DFT results

We ran HSE06+D3(BJ) on a sheet of RuSe$_2$ (C2/m, #12) (number of layers: 1) and found that its calculated E$_{gap}$ is 1.27 eV. As measured, bulk RuSe2 (Pa-3) has a band gap of 0.76 eV (single crystal, optical absorption). We ran hybrid DFT (HSE06) on a (110)-oriented ScVAu$_4$ surface (P4/mmm, #123) (9.7 Å thick) (remark: doubtful) and found that its spin polarisation in the vicinity of the Fermi level is -16.36 %. When a sheet of HfTe (P4/nmm, #129) (3-layer) is calculated with MS0, the vacuum work function is 3.47 eV. We ran HSE06+D3(BJ) on an iodine substitutional on chlorine (site 1 of 2) in Bi$_2$STeCl$_2$ (P3m1, #156) (substitution level 1/8) and found that its calculated largest spacing between adjacent energy levels near the Fermi level is 1.427 eV and its calculated energy of the lowest unoccupied state relative to the highest occupied state is 1.427 eV. We ran DFT-PBEsol on an oxygen substitutional on nitrogen in MgCoNi$_2$N (P2/m, #10) (substitution level 1/6) and found that its density of states within about 0.4 eV of the Fermi energy is 0.673 states/eV per atom, its spin polarisation in the vicinity of the Fermi level is -24.83 %, its total spin moment per cell is 8.082 μ_B and its largest on-site spin moment is 1.098 μ_B. We ran PET-MAD-S 1.6 (machine-learned potential) on a (11$\bar{2}$0)-oriented ScPo surface (P6$_3$/mmc, #194) (8.0 Å thick) and found that its surface energy γ is 0.46 J/m2. When W substituting for Zr in HfZrAl4 (F-43m) (1 in 4) is calculated with DFT (r2SCAN), the energy of substitution is 2.34 eV. When Nb$_2$C (P$\bar{3}$m1, #164) is calculated with r2SCAN-L, the density of states within about 0.4 eV of the Fermi energy is 0.490 states/eV per atom.